Calculated properties

r²SCAN run on Hf3VN4 [R-3m], Zr substituting for Hf (site 1 of 2), 16.7% Zr finished: density of states within about 0.4 eV of the Fermi level = 0.447 states/eV per atom
DFT-LDA run on ZrSSe [C2/m], two-dimensional (2D) nanosheet, layer count 2 finished: computed band gap = 0.5 eV [observed: ZrSSe (P-3m1): band gap 1.46 eV (single crystal, n-type, approximate)]
PET-MAD-S 1.6 (machine-learned potential) run on Ag-Al compound AgAl [R-3m] finished: volume = 17 Å³ per atom
PET-OMAD-S (machine-learned potential) run on Ag-Cu-Sn compound Ag2CuSn [P2_1/m] finished: formation energy = 0.0 eV per atom
PET-OMat-S+D3(BJ) (machine-learned potential) run on gamma-germanium(IV) nitride [Fd-3m], In-on-Ge substitution (4-fold site), 1/12 substitution finished: substitution energy = 1.8 eV
GGA-PBE run on (100)-oriented Zn2HgSeTe2 surface [Imm2], 6.4-Å-thick slab finished: electron affinity = 3.8 eV
SevenNet-0 (machine-learned potential) run on CoCu [P-6m2] finished: shear modulus (Hill average) = 48.10 GPa, Young's modulus (Hill average) = 129.8 GPa, elastic constant C11 = 226.9 GPa, elastic constant C12 = 132.0 GPa, elastic constant C13 = 85.80 GPa, elastic constant C33 = 231.2 GPa
GGA-PBE run on CsCl-type CsI [Pm-3m], (110) surface, 16.5 Å film finished: electron affinity = 1.6 eV [observed: CsI (Pm-3m): electron affinity 0.1 eV]
RPBE run on (11-20)-oriented 2H-Si0.5Ge0.5 surface, film thickness: 5.9 Å, termination: H finished: ionization potential = 5.0 eV
GGA-PBE run on Rh-Co compound RhCo [P-6m2], (11-20) surface, 4.0-Å-thick slab finished: net magnetic moment = 1.5 μB per atom
GGA-PBEsol run on barium aluminum tantalate (Ba2AlTaO6) [Fm-3m], Zn-on-Al substitution, 1/4 substitution finished: computed widest gap near the Fermi level = 3.444 eV, computed gap between filled and empty levels = 0.000 eV
GGA-PBEsol run on rock-salt YN [Fm-3m], (001) surface, 7.4 Å film (remark: doubtful: it includes the strain energy of another functional's geometry) finished: surface energy = 1.2 J/m²
PET-MAD-S 1.6 (machine-learned potential) run on Ta3NbC4 [P4/mmm], (110) surface, 9.0 Å film finished: surface energy = 1.4 J/m²
PBE+D3(BJ) run on niobium tungsten molybdenum sulfide (NbWMo2S8) [Cm] finished: lattice constant a = 11.88 Å, lattice constant b = 3.198 Å, lattice constant c = 11.09 Å, density = 5.785 g/cm³, mean distance to the nearest neighbour = 2.406 Å, β of the conventional cell = 98.86 °
RPBE run on (001)-oriented ordered Sn0.5Ge0.5O2 surface [P2_1/c], 7.4-Å-thick slab finished: computed band gap = 0.9 eV
GGA-PBEsol run on molybdenum mononitride (MoN) [P6_3/mmc], neutral missing N atom, supercell size: 32 atoms, chemical potential limit: N-rich finished: formation energy = 1.8 eV
r²SCAN run on Ti-Nb-Ru compound TiNbRu2 [P4/mmm], (110) surface, 6.6-Å-thick slab finished: work function = 4.6 eV
GGA-PBEsol run on ordered Zn0.25Cd0.75As2 [C222] finished: volume = 24 Å³ per atom
r2SCAN+SOC run on SnGe3Si12 [P1], neutral Cu interstitial, 32-atom cell, from the pure elements (remark: doubtful: it includes the strain energy of another functional's geometry) finished: formation energy = 1.7 eV
r²SCAN run on (0001)-oriented delta-Al3Pd2 surface [P-3m1], 5.2-Å-thick slab finished: work function = 4.6 eV
GGA-PBE run on magnesium manganese boride (Mg2MnB6) [C2/m] finished: net magnetic moment = 0.3 μB per atom
RPBE run on Pd-Ir-Co compound Pd3IrCo6 [Pm] (remark: doubtful: it includes the strain energy of another functional's geometry) finished: energy of mixing from Ir2Co3 and Pd2Co3 in the R-3m structure = 13.46 meV/atom
MACE-MPA-0 (machine-learned potential) run on ZnTe [P63mc] finished: volume = 30 Å³ per atom [observed: ZnTe (F-43m): volume 28.08 Å³/atom (diffraction)]
HSE06@PBE run on SiS2-type beryllium bromide, neutral missing Br atom, calculated in a cell of 30 atoms finished: computed widest gap near the Fermi level = 2.518 eV, computed gap between filled and empty levels = 2.518 eV, net spin moment of the cell = 1 μB, largest spin moment on one atom = 0.073 μB
GGA-PBEsol run on lithium niobium oxide (LiNb2O5) [Pmmn], (010) surface, 6.1-Å-thick slab finished: surface energy = 1.0 J/m²
GGA-PBE run on CoNiSi4 [P4/mmm], (101) surface, 12.4 Å film finished: work function = 4.9 eV
GGA-PBE run on D019 MoCo3 [P63/mmc], (0001) surface, 4.1 Å film finished: surface energy = 2.5 J/m²
GGA-PBE run on hcp elemental silver finished: density of states within about 0.2 eV of the Fermi level = 0.287 states/eV per atom, mean Fermi velocity = 13.07 10⁵ m/s
GGA-PBE run on CoSn2, (101) film, about 8 Å thick finished: work function = 4.3 eV
optB88-vdW run on platinum(IV) sulfide (PtS2) [P-3m1], two-dimensional (2D) nanosheet, layer count 2 finished: ionization potential = 5.7 eV
r²SCAN run on ordered PbSe0.75Te0.25 [C2/m] (remark: doubtful: it includes the strain energy of another functional's geometry) finished: formation energy = -0.6 eV per atom
HSE run on GaAlN2, (110) film, about 8 Å thick ({100} on the underlying cubic axes) finished: ionization potential = 4.8 eV